Crystal & Space group & Theory & Remark & ω$_{max}$(Γ) [1/cm] & observed \\
\hline
Rb$_2$PdF$_3$Cl & Amm2 & r2SCAN+D3(BJ)-ATM & without LO-TO splitting & 510 & - \\
CdGa$_2$Se$_2$ & R$\bar{3}$m & r2SCAN meta-GGA & without LO-TO splitting & 308 & - \\
BP & P42/mnm & DFT-LDA & without LO-TO splitting & 875 & BP (zinc blende, F-43m): highest zone-centre phonon = 794 cm⁻¹ (300 K, Raman scattering) \\
CsK$_2$F$_3$ & P$\bar{3}$m1 & PET-MAD-S 1.6+D3(BJ) (machine-learned potential) & without LO-TO splitting & 281 & - \\